Simulation summary

rhombohedral BaSbO3 (space group R-3, No. 148); GGA-PBEsol; energy of formation -2.10 eV/atom
monoclinic iridium bismuth phosphide IrBiP (space group P21/c, No. 14); r²SCAN; mean distance from Bi to its 4 nearest neighbours 2.756 Å
tetragonal barium titanium nitride BaTiN2 (space group I-42d, No. 122); mBEEF; energy of formation -1.44 eV/atom
cubic Hf-Ru-Au compound Hf2RuAu (space group Fm-3m, No. 225); GGA-PBEsol; density of states within about 0.2 eV of the Fermi level 0.776 states/eV per atom; mean Fermi velocity 4.897 10⁵ m/s; shear modulus (Hill average) 24.83 GPa; Young's modulus (Hill average) 71.26 GPa; elastic constant C11 190.7 GPa; elastic constant C12 178.7 GPa
cubic molybdenum tin oxide Mo6Sn2O (space group Fm-3m, No. 225); GGA-PBEsol; density of states within about 0.2 eV of the Fermi level 0.840 states/eV per atom; shear modulus (Hill average) 47.48 GPa; Young's modulus (Hill average) 132.8 GPa; elastic constant C11 290.6 GPa; elastic constant C12 181.2 GPa; elastic constant C44 43.19 GPa
cubic Hf-Co-In compound HfCo2In (space group Fm-3m, No. 225); OFR2; energy of formation -0.33 eV/atom
trigonal Mg-Y-Sn compound Mg2Y3Sn (space group P-3m1, No. 164); HSE06; volume 26.6 Å³/atom
tetragonal AuSbO4 (space group I-4, No. 82); GGA-PBEsol (remark: doubtful: two programs disagree under PBEsol); hole mass (harmonic mean over directions) 2.302 m_e
rhombohedral Ca-Ni-Au compound Ca2Ni3Au (space group R-3m, No. 166); HSE06; theoretical band gap 0.00 eV
rhombohedral Ge2SiC (space group R3m, No. 160); r²SCAN; volume 16.6 Å³/atom
Re5Ga (space group Cmmm); GGA-PBEsol; lowest optical phonon at the zone centre (negative if imaginary) 76.02 cm⁻¹
NiAs-type BaO, +1% (10-10) biaxial strain; AM05 (remark: without LO-TO splitting); top optical phonon 421 cm-1; vs expt.: unstrained BaO (Fm-3m): highest zone-centre phonon 146 cm⁻¹ (infrared TO mode)